formula; space group; system; theory; volume [Å³/atom]; expt.
orthorhombic Sr2SnNbO6; Pmm2; -; PW91; 14.3; -
rhombohedral InAlO3; R-3c; -; PW91; 10.3; -
orthorhombic ZrPdSi2; Pmn21; -; PET-MAD-S 1.6 (machine-learned potential); 15.6; -
monoclinic TiGeSi; P2; at 8 GPa; GGA-PBE; 14.3; -
zinc blende GaP; F-43m; -; PET-OMAD-S (machine-learned potential); 20.1; volume = 20.24 Å³/atom (diffraction)
trigonal NbW2MoS8; P3m1; at 4 GPa; GFN1-xTB (tight binding); 16.0; -
orthorhombic GaAl3Sb4; Pmm2; -; GGA-PBEsol; 27.8; -
monoclinic SnGe4Te5; Cm; -; MACE-MPA-0 (machine-learned potential); 29.6; -